First-principles data

Task: estimate the HSE06 hybrid DFT result for F substituting for O (site 2 of 6) in Hf5ZrN4O6 (space group Cm) (8.33% F).
Answer: calculated largest gap near E_F 3.916 eV and calculated gap between the highest occupied and lowest unoccupied levels 0.000 eV

Task: estimate the HSE06+SOC result for Sc substituting for Y in YAG (Y3Al5O12) (space group Ia-3d) (1 in 12).
Answer: calculated largest gap near E_F 6.183 eV and calculated gap between the highest occupied and lowest unoccupied levels 6.183 eV
When undoped Y3Al5O12 (Ia-3d) is measured, the band gap is 8.0 eV.

Task: estimate the HSE06 hybrid DFT result for Mg substituting for Ag in AgBi2O3F (space group P21/m) (1 in 4).
Answer: calculated largest gap near E_F 2.328 eV and calculated gap between the highest occupied and lowest unoccupied levels 0.000 eV

Task: estimate the LAK result for As on the O site (6-fold site) in Ba3SrNb2O9 (space group P-3m1) (substituted fraction x = 1/18) (remark: doubtful).
Answer: calculated largest gap near E_F 0.618 eV

Task: estimate the HSE06 hybrid DFT result for CsH2AsO4 (space group Fdd2).
Answer: calculated largest gap near E_F 6.027 eV and calculated gap between the highest occupied and lowest unoccupied levels 6.027 eV

Q: What does DFT-LDA give for zinc-blende SiGe (space group F-43m)?
A: The calculated largest gap near E_F is 0.465 eV and the calculated gap between the highest occupied and lowest unoccupied levels is 0.465 eV.
Measurements on Si0.5Ge0.5 (alloy, amorphous) find an optical gap of 1.45 eV (film, hydrogenated a-Si,Ge:H, about 50 at.% Ge, glow discharge, Tauc plot).

Task: estimate the HISS result for S on the Se site (next to 2 Hf and 1 Te) in a sheet of HfTeSe4 (substituted fraction x = 1/24).
Answer: calculated largest gap near E_F 1.626 eV and calculated gap between the highest occupied and lowest unoccupied levels 1.626 eV

Q: What does r2SCAN+rVV10 give for a neutral Nb-on-Co antisite in Sr2CoNbO6 (space group Fm-3m) (40-atom cell) (remark: doubtful: the cells may be in different spin or electronic states, so their differences needn't come from the stated change)?
A: The calculated largest gap near E_F is 0.235 eV and the calculated gap between the highest occupied and lowest unoccupied levels is 0.000 eV.